Calculations on trigonal AlGa2Sb3 (space group P3m1, no. 156) with PBEsol yield a formation energy of -0.11 eV/atom. In the lab, unstrained S3Ti (P21/m) shows a volume of 18.12 Å³/atom (293 K, diffraction). With PET-MAD-S 1.6+D3(BJ) (machine-learned potential), we obtain for monoclinic S3Ti (space group P2_1/m, no. 11) (-1.5% biaxial strain in the (001) plane) a volume of 18.0 Å³/atom.